Simulation summary

At the rVV10 level, AlBP2 (space group P3m1) shows a DOS near EF (about ±0.2 eV) of 0.298 states/eV per atom.

At the MACE-MPA-0 (machine-learned potential) level, Hg2Sn2SeTe3 (space group P4/mmm) shows a minimum optical phonon frequency ω_min at the Γ point (imaginary modes negative) of -70.20 1/cm.

According to LDA, ScAlN2 (space group P3m1) (ε_[11-20] = +1.2%, uniaxial) has a mean clamped-ion dielectric constant of 5.950.

At the LDA+U level, Ru3O4 (space group Fd-3m) shows a DOS near EF (about ±0.4 eV) of 1.110 states/eV per atom, an electron spin polarization in an energy window around EF of -7.18 % and a largest local spin magnetic moment μ_spin of 0.307 μ_B.

At the PET-MAD-S 1.6 (machine-learned potential) level, CoNiGeSi (space group P21) (+2% biaxial strain in the (001) plane) shows a volume of 12 Å^3/atom.

According to LDA, Al2AsSb (space group P4/mmm) (at 2 GPa) has a minimum optical phonon frequency ω_min at the Γ point (imaginary modes negative) of -46.91 1/cm.

At the revPBE level, Li8SeS3 (space group Pm-3m) shows a harmonic average of the effective mass of holes over crystal directions of 0.704 m₀.

At the PBEsol level, TiSnSe4 (space group Imma) (biaxially strained by -2.25% in the (001) plane) shows a longest Sn bond length in the first coordination shell of 2.769 Å and an out-of-plane strain normal to (001) of 1.825 %.

At the PBE level, a two-dimensional (2D) nanosheet of CdO shows an average nearest-neighbor distance ⟨dNN⟩ of 2.243 Å, a vertical distance between the top and bottom atoms of 0.286 Å, an a-axis lattice constant of 4.476 Å and an average of the 4 shortest interatomic distances from the Cd site of 2.243 Å.

At the PET-OMAD-S (machine-learned potential) level, Na (space group P63/mmc) (remark: without LO-TO splitting) shows a highest optical phonon frequency at Γ of 135 1/cm.

According to PBE, cubic CsPbBr3 has a polycrystalline Poisson's ratio ν (Hill average) of 0.313, a polycrystalline longitudinal elastic wave velocity vl of 2.570 km/s, a S-wave velocity of the polycrystalline material of 1.341 km/s and a θD from the mean sound velocity of 127.1 K.

According to HSE06, TiSi2C3 (space group P3m1) (ε_[0001] = +3%, uniaxial) has a calculated band gap of 1.3 eV.

At the AM05 level, B2 TiRu (space group Pm-3m) shows a volume of 14 Å^3/atom. Experimentally, it has a volume of 14.42 Å³/atom (diffraction).

According to PBE, HfZr3CN3 (space group R3m) has a volume of 12 Å^3/atom.

At the PBE level, ScZrH4 (space group R-3m) shows a ΔEf of -0.7 eV atom⁻¹.

At the MACE-MPA-0 (machine-learned potential) level, TaO2 (space group Pa-3) shows a volume of 11 Å^3/atom. In experiments on TaO2 (I41/a), the volume is 11.31 Å³/atom (diffraction).